1. CrFe5Al4 (P4/mmm), +2.25% uniaxial strain along [001]: AM05 net magnetic moment μ 0.04 Bohr magnetons per atom
2. BeMn3Te4 (P-4m2), +1.5% axial strain in the [110] direction: HSE net magnetic moment μ 0.00 Bohr magnetons per atom
3. Sn3PtNi12 (P4/mmm): r²SCAN net magnetic moment μ 0.24 Bohr magnetons per atom
4. MnFe6Ge (P-6m2), +1.2% axial strain in the [11-20] direction: HSE net magnetic moment μ 2.57 Bohr magnetons per atom
5. Na2CoNiO4 (C2/m), shear strain of +1.8% between the [100] and [010] directions: GGA-PBEsol net magnetic moment μ 0.12 Bohr magnetons per atom
6. Mn2Co3PtNi2 (Pmm2): HSE (remark: doubtful: it relaxed to a cell whose proportions differ from the given one's by over 8%) net magnetic moment μ 2.07 Bohr magnetons per atom
7. MnCo2Pt9 (P4/mmm): HSE03 net magnetic moment μ 0.94 Bohr magnetons per atom
8. UCuP2 (P4/nmm): GGA-PBEsol net magnetic moment μ 0.50 Bohr magnetons per atom [experiment: UCuP2 (I4/mmm): saturation moment per atom = 0.245 μB (single crystal, magnetisation)]
9. Mn2FeCo4Ni5 (Pmm2), ε_biax = +3% in the (001) plane: BEEF-vdW net magnetic moment μ 1.40 Bohr magnetons per atom
10. Hf2MnNi3 (R-3m), tetrahedral spin order: LDA net magnetic moment μ 0.00 Bohr magnetons per atom
11. FePd4Au (Pmmm), parallel spin configuration: r²SCAN net magnetic moment μ 0.72 Bohr magnetons per atom
12. TaTi3Co12 (Immm), at 1.5 GPa: r²SCAN (remark: doubtful) net magnetic moment μ 0.89 Bohr magnetons per atom
13. Rb2MoOCl5 (I4mm): DD-r2SCANH net magnetic moment μ 0.11 Bohr magnetons per atom
14. RuF2I2 (Cmmm): HSE (remark: not the ground state) net magnetic moment μ 0.40 Bohr magnetons per atom
15. TaV2MoO6 (R3), ε_biax = +1.6% in the (0001) plane: PBEsol+U (remark: doubtful: the cells may differ in a second way, such as a distortion that only some of them made, so their differences needn't come from the stated change) net magnetic moment μ 0.50 Bohr magnetons per atom
16. NiV2O6 (Cmmm): GGA-PBEsol net magnetic moment μ 0.14 Bohr magnetons per atom